{"compound": "orthorhombic TiP2S6", "space_group": "Fdd2", "method": "r2SCAN meta-GGA", "ΔH_f [eV atom⁻¹]": -0.73}
{"compound": "orthorhombic In2SnO5", "space_group": "Pnma", "method": "GGA-PBEsol", "cell volume per atom [Å^3/atom]": 14.1}
{"compound": "tetragonal Ba2SrNi2O6", "space_group": "I4/mmm", "method": "r2SCAN meta-GGA", "magnetization M [μ_B/atom]": 0.18}
{"compound": "tetragonal ordered CsTa0.5Nb0.5O3", "space_group": "P4/mmm", "method": "HSE06@PBE", "calculated direct gap E_g,dir [eV]": 3.115}
{"compound": "tetragonal InGa3Al2P6", "space_group": "P-4m2", "method": "PET-OMat-S (machine-learned potential)", "remark": "without LO-TO splitting", "highest Γ-point phonon frequency [1/cm]": 451}
{"compound": "trigonal CdAs2O6 (cadmium metaarsenate)", "space_group": "P-31m", "system": "under biaxial strain of +0.75% in the (0001) plane", "method": "GGA-PBEsol", "remark": "without LO-TO splitting", "highest Γ-point phonon frequency [1/cm]": 717}
{"compound": "alpha-KHF2", "space_group": "I4/mcm", "system": "-0.75% uniaxial strain along [110]", "method": "MACE-MPA-0+D3(BJ) (machine-learned potential)", "cell volume per atom [Å^3/atom]": 13.8, "experiment": "unstrained KHF2 (I4/mcm): volume 13.68 Å³/atom (diffraction)"}
{"compound": "orthorhombic PtPd2Ni", "space_group": "Pmm2", "method": "EAM (force field)", "cell volume per atom [Å^3/atom]": 13.8}